Computed values

We ran PET-MAD-S 1.6 (machine-learned potential) on In2GaAl3N6 (Cm) ((001) biaxial strain, ε = -1.5%) and found that its V/N is 11.9 A^3/atom.
When V2TaNbO8 (C2/m) ((100) biaxial strain, ε = +3%) is calculated with LDA, the V/N is 10.7 A^3/atom.
When aluminum orthophosphate (AlPO4) (I-4) ([110] axis strained uniaxially by +2.4%) is calculated with MACE-MPA-0 (machine-learned potential), the energy relative to the unstrained structure is 1.294 meV/atom and the uniaxial stress σ (positive in tension) is 1.074 GPa.
When PtPd7Si4 (Pmm2) is calculated with SevenNet-0 (machine-learned potential), the lowest q = 0 optical phonon frequency ν_opt (minus sign if imaginary) is -55.64 cm-1.
We ran r2SCAN on D023 hafnium trialuminide and found that its D(E) averaged from about 0.2 eV below to about 0.2 eV above EF is 0.272 states/eV per atom and its melting temperature is 1811 K. In the lab, it shows a melting point of 1863 K (assessed phase diagram).
When antiperovskite Fe3NiN ([110] axis strained uniaxially by +0.75%) is calculated with MACE-MPA-0 (machine-learned potential), the energy relative to the unstrained structure is 0.442 meV/atom and the uniaxial stress σ (positive in tension) is 1.746 GPa.
When Sc2CaHfO6 (R3) is calculated with r2SCAN, the calculated E_gap is 5.00 eV.
When zinc-blende CdTe (F-43m) (+1.2% uniaxial strain along [001]) is calculated with PET-OMat-S+D3(BJ) (machine-learned potential) (remark: without LO-TO splitting), the highest Γ-point phonon frequency is 141 cm-1. Measurements on unstrained CdTe (F-43m) find a highest zone-centre phonon of 141 cm⁻¹ (Raman scattering).